graphite (C) (P63/mmc, No. 194) (-4.5% uniaxial deformation along [11-20]) was studied in hybrid DFT (HSE06), where its calculated energy band gap equals 0.00 eV. Experimentally, unstrained C (graphite, P63/mmc) has a band gap of 0.0 eV (0 K).
tetragonal Ag2 Cu1 In1 (I-4m2, No. 119) was studied in DFT-PBEsol, where its ρ_calc equals 9.964 g/cm^3, its mean NN distance equals 2.841 Å, its cell length a equals 4.070 Å, its unit-cell parameter c equals 7.929 Å and its mean distance d_avg of the 12 nearest atoms from the In site equals 2.853 Å.
Within PET-OMAD-S (machine-learned potential), cubic Pt1 Sb1 Y1 (F-43m, No. 216) (2 GPa) is found to have a lattice thermal conductivity at 300 K, averaged over x, y and z of 7.460 W/mK and an average κ_L at 300 K (isotopically pure) of 7.494 W/mK.
beta-LiAl (Fd-3m, No. 227) (-3% uniaxial deformation along [111]) was studied in PET-OMat-S (machine-learned potential), where its cell volume per atom equals 15.5 Å^3/atom.
Within DFT-PBEsol, hexagonal Mo1 Ru3 (P-6m2, No. 187) is found to have a (ρλ)_ab of 5.171 10⁻¹⁶ Ω m² and a ρ_0 × λ (∥ c) of 6.463 10⁻¹⁶ Ω m².
Within optB86b-vdW, cubic In2 Pt1 (Fm-3m, No. 225) is found to have a calculated energy band gap of 0.00 eV.
3C-SiC (F-43m) was studied in DFT-PBEsol, where its hole effective mass (harmonic mean over directions) equals 0.492 m0, its isotropic shear modulus μ (Hill approximation) equals 187.1 GPa, its Hill Young's modulus E_H equals 438.1 GPa, its elastic stiffness constant C11 equals 390.0 GPa and its elastic stiffness constant C12 equals 137.5 GPa. Experiment gives SiC (F-43m) a hole mass of 0.45 m_e (3C), a shear modulus of 168.3 GPa (β, cubic), a Young's modulus of 450 GPa (polycrystal, CVD, average of commercial grades), a C11 of 390 GPa (cubic) and a C12 of 142 GPa (β, single crystal, 298 K).
AlB2-type HfB2 (P6/mmm) (at 5 GPa) was studied in DFT (r2SCAN), where its cell volume per atom equals 9.7 Å^3/atom. Experiment gives HfB2 (P6/mmm) at ambient pressure a volume of 9.90 Å³/atom (diffraction).
Within MACE-MPA-0 (machine-learned potential), tetragonal Ag1 Cu2 Pt1 (I-4m2, No. 119) is found to have an incompressibility of 137 GPa.
B11 TiAu (P4/nmm, No. 129) was studied in DFT (r2SCAN), where its cell volume per atom equals 16.8 Å^3/atom. Experimentally, TiAu (Pm-3m) has a volume of 17.23 Å³/atom (diffraction).
Within DFT-PBEsol, beta-Sn (I41/amd) (-2.4% biaxial strain in the (001) plane, other dimensions held) is found to have an electronic density of states near the Fermi level (within about 0.2 eV) of 0.437 states/eV per atom, an avg. Fermi velocity v_F of 13.20 10⁵ m/s, a direction-averaged Drude plasma frequency of 9.280 eV, an unscreened plasma energy in the basal plane of 9.513 eV, a Drude plasma frequency for light polarized along c of 8.797 eV and a direction-averaged ρλ of 8.209 10⁻¹⁶ Ω m².
Within PET-OMAD-S (machine-learned potential), orthorhombic Pd2 Ta1 (Immm, No. 71) (remark: without LO-TO splitting) is found to have a highest Γ-point phonon frequency of 205 cm⁻¹.
Within DFT-PBEsol, B3 BeS (+2.4% strain along [111], no Poisson relaxation) is found to have a mean NN distance of 2.111 Å, a shortest center-to-vertex distance in the Be coordination polyhedron of 2.111 Å and a longest Be–neighbour distance in the first coordination sphere of 2.137 Å.
Within PET-OMAD-S (machine-learned potential), rhombohedral K1 O2 Tl1 (R-3m, No. 166) (remark: without LO-TO splitting) is found to have a highest Γ-point phonon frequency of 412 cm⁻¹.
Within HSE06@PBE, cristobalite-like BPO4 (+0.5% biaxial strain parallel to (001)) is found to have a calculated energy band gap of 9.55 eV.
Within DFT-PBE, B2 PdCu (Pm-3m) (-1.2% biaxial strain in the (001) plane) (remark: doubtful) is found to have an electronic density of states near the Fermi level (within about 0.2 eV) of 0.683 states/eV per atom.
Within DFT-PBEsol, tetragonal Lu1 Ru2 Si2 (I4/mmm, No. 139) is found to have an electronic density of states near the Fermi level (within about 0.2 eV) of 0.509 states/eV per atom, an isotropic shear modulus μ (Hill approximation) of 78.62 GPa, a Hill Young's modulus E_H of 204.8 GPa, an elastic stiffness constant C11 of 272.9 GPa, an elastic stiffness constant C12 of 124.1 GPa and an elastic stiffness constant C13 of 125.1 GPa.
B2 IrAl was studied in DFT-PBE, where its Hill-averaged Poisson ratio equals 0.328, its aggregate compressional wave velocity V_P equals 5.135 km/s, its transverse sound velocity v_t of the polycrystalline aggregate equals 2.600 km/s and its Θ_D (elastic) equals 362.5 K.
Within vdW-DF2, tetragonal Hf2 Mo1 N4 Nb1 (I-4m2, No. 119) is found to have an electronic density of states near the Fermi level (within about 0.2 eV) of 0.553 states/eV per atom.
gahnite (ZnAl2O4) was studied in PET-OMat-S (machine-learned potential), where its isotropic shear modulus μ (Hill approximation) equals 105.0 GPa, its Hill Young's modulus E_H equals 266.0 GPa, its elastic stiffness constant C11 equals 282.9 GPa, its elastic stiffness constant C12 equals 143.1 GPa, its elastic stiffness constant C44 equals 137.9 GPa and its Hill-averaged Poisson ratio equals 0.266. As measured, it has a shear modulus of 95.1 GPa (gahnite, Voigt-Reuss-Hill average, Brillouin scattering), a Young's modulus of 282 GPa (polycrystal), a C11 of 295 GPa (spinel, single crystal, 298 K, Brillouin scattering), a C12 of 163 GPa (spinel, single crystal, 298 K, Brillouin scattering) and a C44 of 139 GPa (spinel, single crystal, 298 K, Brillouin scattering).
Within DFT-PBEsol, cubic B6 Y1 (Pm-3m, No. 221) (10 GPa) is found to have a resistivity ρ at 300 K of 30.8 micro-ohm cm. Experimentally, B6 Y1 (cubic, Pm-3m) at ambient pressure has a resistivity of 40 μΩ cm.
Within DFT (r2SCAN), zinc-blende GaP (F-43m) (-1.5% biaxial strain in the (001) plane) is found to have a calculated energy band gap of 1.74 eV. As measured, unstrained GaP (F-43m) has a band gap of 2.26 eV (approximate).
Within PET-OMAD-S (machine-learned potential), orthorhombic Ge1 Si2 Sn1 (Pmm2, No. 25) (+0.75% biaxial strain parallel to (001)) is found to have an elastic strain energy of 0.808 meV atom⁻¹ and an average in-plane normal stress (+ tensile, − compressive) of 0.732 GPa.
In1 P1 (+1.2% uniaxial deformation along [110]) was studied in HSE06@PBE, where its calculated smallest direct gap equals 1.272 eV. In experiments on unstrained In1 P1 (zincblende, F-43m), the band gap is 1.34 eV (300 K).